| crystal | symmetry | functional | atomic volume [Å3/atom] | observed |
|---|---|---|---|---|
| Y3AlN4 | R-3m | DFT-PBEsol | 12.8 | - |
| CdHgSSe | P3m1 | DFT (LDA) | 25.8 | - |
| monoclinic Ir₂SbAsS₂ | #4 | PET-OMAD-S+D3(BJ) (machine-learned potential) | 16.7 | - |
| rhombohedral YFe₃ | #166 | SevenNet-0 (machine-learned potential) | 15.3 | - |
| monoclinic Sc₄AlN₅ | #12 | PET-OMat-S (machine-learned potential) | 11.0 | - |
| orthorhombic MgCuAg | #74 | PET-OMat-S (machine-learned potential) | 17.0 | - |
| hcp nickel | #194 | EAM (force field) | 10.9 | Ni (Fm-3m): volume 10.94 Å³/atom (diffraction) |
| Co2IrNiSi4 | Pm | PET-OMat-S (machine-learned potential) | 12.5 | - |
| AgCuS | Cmcm | SevenNet-0 (machine-learned potential) | 19.3 | volume 18.00 Å³/atom (diffraction) |
| orthorhombic Sn₂SiGe₃ | #36 | DFT-PBE | 26.9 | - |
| orthorhombic Ga₂Al₂P₃As | #38 | PET-OMAD-S (machine-learned potential) | 20.9 | - |
| InGa2Al2Sb5 | R3m | PET-OMAD-S (machine-learned potential) | 29.9 | - |
| monoclinic LiGaCl₄ (lithium tetrachlorogallate) | #12 | PET-OMAD-S+D3(BJ) (machine-learned potential) | 19.8 | - |
| zinc-blende ZnS | #216 | revPBE | 20.7 | volume 19.84 Å³/atom (diffraction) |
| orthorhombic VSnO₄ | #65 | DFT-PBEsol | 10.9 | - |
| hexagonal LuThAl₆ | #187 | DFT-r2SCAN | 20.0 | - |
| In4S5Se | C2 | SevenNet-l3i5 (machine-learned potential) | 23.5 | - |
| fcc cobalt | - | SevenNet-l3i5 (machine-learned potential) | 10.9 | volume 11.13 Å³/atom (291 K, diffraction) |
| monoclinic HfMoZrTi₂N₅ | #8 | DFT-PBEsol | 10.4 | - |
| rhombohedral Ga₂Al₃P₃As₂ | #160 | PET-MAD-S 1.6 (machine-learned potential) | 21.4 | - |
| orthorhombic CrB₄ (chromium tetraboride) | #71 | SevenNet-l3i5 (machine-learned potential) | 7.4 | volume 7.48 Å³/atom (293 K, diffraction) |
| keatite (silica) | #96 | DFT-PBEsol | 14.6 | volume 13.34 Å³/atom (diffraction) |
| rock-salt InN | Fm-3m | DFT-PBE | 13.1 | InN (P63mc): volume 15.39 Å³/atom (diffraction) |
| W2MoSi6 | Immm | DFT-PBE | 13.6 | - |
| β-GaSe | P63/mmc | PBE+D3(BJ) | 24.7 | volume 24.24 Å³/atom (diffraction) |
| PbMg2I6 | Cm | PET-OMat-S+D3(BJ) (machine-learned potential) | 35.8 | - |
| tetragonal LaAgCoGe₂ | #119 | DFT-PBEsol | 18.5 | - |
| monoclinic PbGeSi₆C₆Sn₂ | #6 | rVV10 | 16.1 | - |
| calcium carbide-II | - | DFT-PBEsol | 15.6 | CaC2 (P-1): volume 16.32 Å³/atom (diffraction) |
| orthorhombic HfTiN₂ | #59 | DFT-PBEsol | 10.4 | - |
| tetragonal Ag₂InGaTe₄ | #82 | DFT-r2SCAN | 32.3 | - |
| Zr2TiSi3O12 | P2 | rigid-ion Morse (force field) | 15.6 | - |